Simulation summary

Task: estimate the GGA-PBE result for Al4 Cu1 Ti1 (Amm2) (+0.5% biaxial strain parallel to (001)).
Answer: lattice constant a 3.885 Å, lattice constant b 3.962 Å, lattice constant c 11.93 Å, density 3.967 g/cm³, mean distance to the nearest neighbour 2.732 Å and shortest distance from Ti to its first shell of neighbours 2.777 Å

Task: estimate the GGA-PBEsol result for O6 Pb2 Ta1 Zr1 (P4/mmm).
Answer: lattice constant a 4.096 Å, lattice constant c 8.188 Å, density 9.461 g/cm³ and mean distance to the nearest neighbour 2.193 Å

Task: estimate the GGA-PBE result for NaBiF2Br2 (P4mm) (+1% biaxial strain in the (001) plane).
Answer: lattice constant a 4.143 Å, lattice constant c 7.103 Å, density 5.854 g/cm³, mean distance to the nearest neighbour 2.669 Å, shortest distance from Na to its first shell of neighbours 2.527 Å and longest distance from Na to its first shell of neighbours 2.527 Å

Task: estimate the GGA-PBE result for Pb2ZrTiO6 (P4/mmm) (at 5 GPa).
Answer: lattice constant a 5.695 Å, lattice constant c 4.067 Å, density 8.177 g/cm³, mean distance to the nearest neighbour 2.153 Å, shortest distance from Ti to its first shell of neighbours 1.948 Å and longest distance from Ti to its first shell of neighbours 2.033 Å

Q: What does r²SCAN give for a sheet of Ga4 S2 Se1 Te1?
A: The lattice constant a is 3.768 Å, the lattice constant b is 6.502 Å, the mean distance to the nearest neighbour is 2.430 Å, the height between the outermost atoms is 4.851 Å, the shortest distance from Ga to its first shell of neighbours is 2.384 Å and the longest distance from Ga to its first shell of neighbours is 2.616 Å.

Q: What does GGA-PBEsol give for Ge5 Si1 (P3m1) (-2% biaxial strain parallel to (0001))?
A: The lattice constant a is 3.911 Å, the lattice constant c is 9.842 Å, the density is 4.983 g/cm³, the mean distance to the nearest neighbour is 2.408 Å, the shortest distance from Si to its first shell of neighbours is 2.396 Å and the longest distance from Si to its first shell of neighbours is 2.401 Å.

Q: What does GGA-PBE give for Sc2Ru3Ni3C2 (P-4m2) (+1% biaxial strain in the (001) plane)?
A: The lattice constant a is 4.012 Å, the lattice constant c is 7.924 Å, the density is 7.723 g/cm³, the mean distance to the nearest neighbour is 2.142 Å, the shortest distance from Ru to its first shell of neighbours is 2.007 Å and the longest distance from Ru to its first shell of neighbours is 2.062 Å.

Task: estimate the GGA-PBEsol result for Nb1 O6 Sr2 Ti1 (P4/mmm) (+2.4% biaxial strain parallel to (110)).
Answer: lattice constant a 5.628 Å, lattice constant c 4.066 Å, density 5.316 g/cm³, mean distance to the nearest neighbour 2.153 Å, shortest distance from Ti to its first shell of neighbours 1.942 Å and longest distance from Ti to its first shell of neighbours 2.033 Å

Task: estimate the PBE+D3(BJ) result for Al1 As1 B1 N1 (P-6m2) (pressure: 3 GPa).
Answer: lattice constant a 3.239 Å, lattice constant c 6.088 Å, density 3.804 g/cm³, mean distance to the nearest neighbour 1.870 Å, shortest distance from As to its first shell of neighbours 1.870 Å and longest distance from As to its first shell of neighbours 1.870 Å

Task: estimate the GGA-PBE result for alpha-Al2S3 (P6_1).
Answer: lattice constant a 6.625 Å, lattice constant c 17.32 Å, density 2.272 g/cm³ and mean distance to the nearest neighbour 2.267 Å
When it is measured, a = 6.491, c = 17.169 Å and the density is 2.32 g/cm³ (single crystal).

Task: estimate the GGA-PBEsol result for Zn2SeTe (Cm).
Answer: lattice constant a 7.159 Å, lattice constant b 4.133 Å, lattice constant c 6.795 Å, density 5.573 g/cm³ and mean distance to the nearest neighbour 2.489 Å

Q: What does DFT-LDA give for MnWCoNi (Fmmm) (+0.75% biaxial strain in the (001) plane)?
A: The lattice constant a is 4.978 Å, the lattice constant b is 7.394 Å, the lattice constant c is 9.843 Å, the density is 13.07 g/cm³, the mean distance to the nearest neighbour is 2.400 Å and the shortest distance from W to its first shell of neighbours is 2.428 Å.

Q: What does GGA-PBE give for Hf1 Mo4 N6 Zr1 (P3m1) (-0.8% biaxial strain parallel to (0001))?
A: The lattice constant a is 2.905 Å, the lattice constant c is 17.42 Å, the density is 9.620 g/cm³, the mean distance to the nearest neighbour is 2.197 Å, the shortest distance from Mo to its first shell of neighbours is 2.166 Å and the longest distance from Mo to its first shell of neighbours is 2.208 Å.

Task: estimate the GGA-PBE result for Fe1 Ge1 Sc1 (P-62m).
Answer: lattice constant a 6.483 Å, lattice constant c 3.961 Å, density 5.992 g/cm³ and mean distance to the nearest neighbour 2.582 Å
In the lab, Fe1 Ge1 Sc1 (P-62m) shows a = 6.532 Å (hexagonal Fe2P-type, 2 K, neutron powder diffraction).

Task: estimate the GGA-PBE result for Hg1 N2 Si1 (I-42d) (pressure: 2.5 GPa).
Answer: lattice constant a 4.862 Å, lattice constant c 8.353 Å, density 8.635 g/cm³, mean distance to the nearest neighbour 1.903 Å and mean distance from the Hg site to its 4 nearest neighbours 2.350 Å

Task: estimate the r²SCAN result for TaTiCN (P4/mmm).
Answer: lattice constant a 3.082 Å, lattice constant c 4.376 Å, density 10.18 g/cm³, mean distance to the nearest neighbour 2.179 Å, shortest distance from C to its first shell of neighbours 2.179 Å and longest distance from C to its first shell of neighbours 2.188 Å